DFT results

SrGaGeH (P3m1); HSE06 hybrid DFT; calculated smallest valence-to-conduction band separation at the same k-point: 1.38 eV
purple plague (AuAl₂) (Fm3̄m), (100) surface; GGA-PBE; surface formation energy: 1.33 J/m2
fergusonite lanthanum niobate; HSE06 hybrid DFT; calculated smallest valence-to-conduction band separation at the same k-point: 5.41 eV [measured: band gap 4.35 eV (monoclinic fergusonite, powder, UV-vis diffuse reflectance)]
TaPt (Cmcm); GGA-PBE; magnetization M: 0.00 μB/atom